compound  symmetry  system  method  volume per atom [Å³ per atom]  observed
orthorhombic AgCuSc2Te4  Ima2  -  DFT (PBEsol)  24.7  -
rhombohedral TmKS2  R-3m  -  PET-OMat-S (machine-learned potential)  25.5  volume 24.92 Å³/atom (293 K, diffraction)
hexagonal AlBa6SbP  P-6  -  PET-OMat-S (machine-learned potential)  41.4  -
CdGePSb  Pc  P1 order with 50% unlike pairs  DFT (r2SCAN)  26.9  -